crystal	space group	case	measured	method	remark	result
ordered SnS₀.₅Te₀.₂₅Se₀.₂₅	No. 6	at 1.5 GPa	-	DFT-LDA	-	computed smallest direct gap 0.532 eV
MoFe₂Al	No. 139	+2.25% biaxial strain in the (001) plane	-	r2SCAN meta-GGA	-	density of states within about 0.4 eV of the Fermi level 0.546 states/eV per atom; largest spin moment on one atom 2.020 μB
MoO3-II	P21/m	-	MoO3 (orthorhombic alpha-MoO3, Pnma): smallest direct gap 3.2 eV (nanostructure, diffuse reflectance spectroscopy)	GGA-PBEsol	-	computed smallest direct gap 2.544 eV
CdI₂	-	free-standing 2D crystal	-	GLLB-SC	-	computed smallest direct gap 4.090 eV
W₂MoO₉	No. 65	+0.75% uniaxial strain along [010]	-	PET-OMat-S (machine-learned potential)	-	energy relative to the unstrained cell 0.847 meV/atom; uniaxial stress, positive in tension 2.386 GPa
β-quartz SiO₂	-	-3.6% uniaxial strain along [1-100], other dimensions held	unstrained SiO2 (phase not stated): band gap 9.0 eV (300 K)	HSE06@PBE	-	computed band gap 7.52 eV
Sr2HfTiO6	Amm2	-	-	GGA-PBEsol	-	shear modulus (Hill average) 85.00 GPa; Young's modulus (Hill average) 215.0 GPa; Poisson's ratio (Hill average) 0.265; longitudinal speed of sound in a polycrystal 6.452 km/s; transverse speed of sound in a polycrystal 3.648 km/s
CaZnRh₄O₈	No. 216	-	-	GGA-PBE	-	mean electron mass 0.69 electron masses
Hf₂Zr₂CN₃	No. 44	-	-	r2SCAN meta-GGA	doubtful: it includes the strain energy of another functional's geometry	energy of formation -1.82 eV per atom
WSeTe	P-3m1	-1% biaxial strain in the (0001) plane	-	rev-vdW-DF2	-	volume 22.6 Å³ per atom
Ni3Au2Cd3	Pmmm	-	-	SevenNet-l3i5 (machine-learned potential)	-	shear modulus (Hill average) 30.97 GPa; Young's modulus (Hill average) 85.83 GPa
ordered Sn₀.₁Si₀.₄Ge₀.₅	No. 8	+4.5% uniaxial strain along [001], other dimensions held	-	GFN1-xTB (tight binding)	-	computed smallest direct gap 0.637 eV